Calculated properties

B1 KI by BEEF-vdW → formation enthalpy -1.57 eV/atom [experiment: formation enthalpy = -327.9 kJ/mol, or -1.699 eV/atom (compiled standard enthalpy)]
tetragonal Pb4Ga4GeS12 (space group P-42_1c) by r²SCAN, corrected for spin-orbit coupling → formation enthalpy -0.69 eV/atom
Rb4Ge(P2S6)2 (space group C2/c) by revTPSS → formation enthalpy -0.72 eV/atom
spinel HgCr2Se4 by HSE → formation enthalpy -0.74 eV/atom